First-principles data

We ran EAM (force field) on AgAl [P-6m2] (remark: doubtful: it relaxed to a cell whose proportions differ from the given one's by over 8%) and found that its volume is 17 Å³ per atom. In experiments on AgAl (R-3m), the volume is 17.18 Å³/atom (diffraction).

We ran AM05 on Ag1 Cu1 Sn8 [C222] and found that its density of states within about 0.2 eV of the Fermi level is 0.418 states/eV per atom.

When S2 Sn3 Te1 [P3̄m1] (with the lattice vectors of Pb₃S₂Te) is calculated with DFT (r2SCAN) (remark: doubtful: so small a gap may close between the k-points), the calculated band gap is 0.0 eV.

We ran DFT (r2SCAN) on Fe2 Ni1 Pt1 [Pmm2] ((010) plane strained biaxially by -1.5%, remaining dimensions unchanged) and found that its net magnetic moment is 1.7 μB per atom.

When c-Si is calculated with SCAN, the bulk modulus is 97 GPa. When Si (Fd-3m) is measured, the bulk modulus is 97.9 GPa (diamond anvil XRD).

When Ag1 Os1 S3 [R3c] ((0001) biaxial strain, ε = +2%) is calculated with DFT (PBE), the lattice constant a is 6.419 Å, the lattice constant c is 15.36 Å, the density is 7.166 g/cm³, the mean distance to the nearest neighbour is 2.376 Å, the shortest distance from Ag to its first shell of neighbours is 2.515 Å and the longest distance from Ag to its first shell of neighbours is 2.654 Å.

When ordered Cd₀.₂₅Zn₀.₇₅Te [Cm] ((001) biaxial strain, ε = -1.5%) is calculated with HSE06@PBE, the calculated band gap is 1.9 eV.

We ran HSE06@PBE on ZnO [P42/mnm] (-0.5% biaxial strain in the (001) plane) and found that its calculated band gap is 2.5 eV. In experiments on unstrained ZnO (P63mc), the band gap is 3.44 eV (0 K, direct).

When a sheet of Pb2SSe (+1% biaxial strain in its plane) is calculated with DFT (PBE), the energy relative to the unstrained cell is 1.590 meV/atom and the mean in-plane stress, positive in tension is 0.534 N/m.

When Ba1 Hf1 O6 Sn1 Sr1 [Pmmm] (-0.8% [010] uniaxial strain) is calculated with HSE06@PBE, the calculated smallest direct gap is 5.438 eV.

When Ca2 O6 Pb1 Zr1 [Fm3̄m] is calculated with optB88-vdW, the hole mass (harmonic mean over directions) is 1.329 m_e.

We ran DFT (PBE) on Ag1 F6 K1 V1 [F4̄3m] and found that its net magnetic moment is 0.1 μB per atom.

We ran DFT (PBE) on TaWMoP3 [Cm] and found that its volume is 15 Å³ per atom.

We ran PET-OMat-S (machine-learned potential) on ordered W₀.₆Mo₀.₄N [Amm2] and found that its formation energy is -0.3 eV per atom.

When wurtzite Si₀.₅Ge₀.₅ [P6₃mc] is calculated with DFT (PBE), the formation energy is 0.0 eV per atom.

When Co1 Hf1 Ni1 Si2 [F222] (F222 atomic arrangement) is calculated with DFT (PBEsol), the volume is 13 Å³ per atom.